[r2SCAN] LaReC2 (Pnma): volume per atom = 15.0 Å3/atom
[r2SCAN] EuGaPd2 (Cmcm): volume per atom = 19.5 Å3/atom
[HSEsol] Se4SiSr2 (P2_1/m): volume per atom = 27.1 Å3/atom
[r2SCAN+U] CsCuF5Mn (Imma): volume per atom = 16.4 Å3/atom
[HSE06] HfO6Pb2Ti (Cm): volume per atom = 13.6 Å3/atom
[r2SCAN] TmPaTc2 (Fm-3m): volume per atom = 19.5 Å3/atom
[HSEsol] KNdS2 (R-3m): volume per atom = 27.1 Å3/atom [measured: volume = 27.39 Å³/atom (301 K, diffraction)]
[r2SCAN] LaNi2Al3 (Cmcm): volume per atom = 16.8 Å3/atom [measured: volume = 17.06 Å³/atom (diffraction)]
[r2SCAN+U+rVV10] AlH6NiO6 (P1): volume per atom = 6.6 Å3/atom
[r2SCAN] Au2LaSi2Sr (P-6m2), no spin: volume per atom = 24.0 Å3/atom
[PBEsol] O12Tl6U (R-3): volume per atom = 14.2 Å3/atom
[r2SCAN] C4CuRb3 (I4/mmm): volume per atom = 29.6 Å3/atom